Computed values

Calculations on NH3 adsorbed on hydroxylated bixbyite In2O3(111), with 3.4 bridging OH per nm² (coverage 0.56 per nm², intact) with r²SCAN+rVV10 yield a net QTAIM charge of the adsorbate of 0.10 e and a vacuum level shift upon adsorption of -0.24 eV.

Calculations on a Zn atom (in C2H5Zn; bonded to C, and to 3 Ir of the surface) of reacted ZnEt2 (split into C2H5Zn (on Ir) and C2H5 (on Ir)) on pristine Ir(111) (0.98 nm⁻² coverage) with r²SCAN+rVV10 (remark: other products may be lower) yield a r(Zn-C) of 1.95 Å, a smallest r(Zn–Ir) to a substrate atom of 2.58 Å, a max. Zn-Ir bond length (adsorbate-substrate) of 2.64 Å and a height z (z = 0 at the top heavy atom of the adsorbate-free surface) of 2.1 Å.

Calculations on the band of the symmetric C-H stretch of CH3 bonded to C (2 modes per cell) at the reacting site after the step O-H* + Hf(MeCp)2Me(OMe) → O-Hf(MeCp)2(OMe)* + CH4 on low-cristobalite SiO$_2$(101) (single-silanol coverage: 4.9 nm⁻²) (cell area 1.6 nm²) with r²SCAN+rVV10 (remark: such values missed their lab check in r2SCAN+rVV10; the product may have lower forms) yield an intensity-weighted harmonic frequency ΣI_iω_i/ΣI_i of 3023 1/cm, a band position with Morse anharmonic correction of 2897 1/cm and an ω$_{harm}$ (D in place of H) of 2176 1/cm.

Calculations on the gas-phase reaction GaMe2(NEtMe) → GaMe(NEtMe) + Me with a collision-limit estimate on PBE0-D3(BJ) (remark: not checked against measurements) yield a log10 of an upper bound on the high-pressure rate constant in s⁻¹ at 200 °C of -16.4, a log10 of an upper bound on the high-pressure rate constant in s⁻¹ at 300 °C of -10.4 and a log10 of an upper bound on the high-pressure rate constant in s⁻¹ at 400 °C of -6.2.

Calculations on one W atom on free-standing monolayer h-BN with a six-atom hole (one ring) whose 6 rim atoms each carry one H (where it lands, in a periodic sheet of 72 atoms) with HSE06+rVV10 on r²SCAN+rVV10 geometries yield a highest occupied level relative to vacuum on the atom side of -4.84 eV and an E$_{LUMO}$ − E$_{vac}$ (atom side) of -2.48 eV.

Calculations on a single Al adatom on bare β-Si3N4(0001) (unreacted with the surface) with r²SCAN+rVV10 (remark: this method missed its lab check; the program warned about an electronic state; the surface is metastable, as it has a lower form) yield a binding energy relative to the free atom (positive = bound) of 5.18 eV.

Calculations on vacancy-compensated Al-doped Hf$_{0.5}$Zr$_{0.5}$O$_2$ (monoclinic, P21/c) with 12.5% Al on cation sites and 3.12% vacancies on O sites (cell and ions relaxed to zero stress, single Hf$_{14}$Zr$_{14}$Al$_4$O$_{62}$ SQS cell) with DFT-PBEsol (remark: not checked against measurements) yield a one third of the trace of the optical dielectric tensor of 4.92.

With binary-encounter-Bethe (BEB) theory on Hartree-Fock orbitals with an ωB97M-V threshold, we obtain for gaseous HfCl3(OiPr) (name: trichloro(isopropoxo)hafnium) (remark: not checked against measurements; Hartree-Fock's electronic state may differ from DFT's) a k$_{ion}$ (Maxwellian electrons, k$_{BT}$ = 2 eV) of 3.1e-16 m³/s, a k$_{ion}$ (Maxwellian electrons, k$_{BT}$ = 3 eV) of 3.2e-15 m³/s, a k$_{ion}$ (Maxwellian electrons, k$_{BT}$ = 5 eV) of 2.5e-14 m³/s and a k$_{ion}$ (Maxwellian electrons, k$_{BT}$ = 10 eV) of 1.4e-13 m³/s.

Calculations on a vacancy of W beside a vacancy of S in free-standing monolayer 2H-WS2 with DFT-HSE06 (remark: not checked against measurements) yield an energy to form the neutral defect with chemical potentials fixed at those of bcc W and α-S of 8.36 eV, a formation energy of the neutral defect under W-rich conditions of 6.99 eV and a formation energy of the neutral defect under S-rich conditions of 5.62 eV.

Calculations on B20 PtAl (P2$_1$3, no. 198) with DFT-PBEsol yield an a-axis length of 4.8685 Å. Experimentally, it has a = 4.863 Å (FeSi type, powder XRD with LaB6 standard).

With DFT-r2SCAN, we obtain for an O atom (bonded to 3 In and 1 Ga; 3.93 Å from the defect) at an O vacancy holding one H (charge +1; as H on metal; the missing O was bonded to 2 In and 1 Ga; nearest metals Ga at 1.9 Å, In at 2.0 Å, In at 2.1 Å, Ga at 3.4 Å and In at 3.6 Å) in amorphous In-Ga oxide (In:Ga = 2:1) (remark: such values missed their lab check; a learned potential made the glass) a ¹⁷O quadrupolar coupling constant C_Q of 3.02 MHz and a quadrupole asymmetry parameter η of 0.63.

Calculations on nitrogen substituting for oxygen in amorphous indium gallium zinc oxide (In:Ga:Zn = 10:1:1) with HISS (remark: a learned potential made the glass; not checked against measurements, and a related check on crystals missed; a single hole may be bound too weakly) yield a standard deviation over sites of the effective correlation energy U of 0.60 eV.

With B2GP-PLYP-D3(BJ)//ωB97X-D3(BJ), we obtain for the gas-phase dissociative electron attachment e⁻ + ZnCl2(py) → ZnCl(py)⁻ (as loosely held pieces) + Cl (py: pyridine) (remark: not checked against measurements) a thermochemical onset at 0 K of 2.98 eV.

Calculations on an O atom (bonded to 4 Zn; 3.17 Å from the defect) at an O vacancy holding one H (charge +1; as H on metal; the missing O was bonded to 1 In, 1 Ga and 2 Zn; nearest metals Ga at 1.9 Å, Zn at 2.0 Å, Zn at 2.4 Å, In at 2.8 Å and Zn at 3.6 Å) in a-InGaZnO (In:Ga:Zn = 1:3:6) with DFT-r2SCAN (remark: such values missed their lab check; a learned potential made the glass) yield a ¹⁷O quadrupolar coupling constant C_Q of 1.50 MHz and a quadrupole asymmetry parameter η of 0.49.

Calculations on one HCl molecule in P2O5-SiO2 glass with an atomic ratio Si:P of 8:1 (model composition Si$_{32}$P$_4$O$_{74}$) (diffusion bottleneck of a single cell, in an Si8O8 ring, centered 1.66 Å from the closest atom of the guest-free glass, closest contact d(H–O) = 1.91 Å) with r²SCAN on r²SCAN+rVV10 geometries (remark: not checked against measurements; the glass is a bond-switching model; for the intact gas, which may also react with the glass) yield a gas permeation barrier, taken as the maximum insertion energy along the easiest path through the glass with respect to the free gas of 1.67 eV and an overall diffusion barrier along the optimal minimum-energy path (MEP) through the glass, referenced to the lowest-energy site of 1.85 eV.

With r²SCAN+rVV10, we obtain for the etch step HF(g) → F (on 3 Ru) + H (on 3 Ru) (HF breaking its H-F bond) on bare Ru(0001) surface (1.01 nm² surface cell) (remark: not checked against measurements) an E$_a$ from the adsorbed state of 0.38 eV, a transition-state energy vs. reactants at infinite separation of 0.05 eV, a transition-state energy relative to the final state, E$_{TS}$ − E$_{FS}$ of 1.22 eV and an overall activation barrier (maximum energy increase from any state to a subsequent one) of 0.38 eV.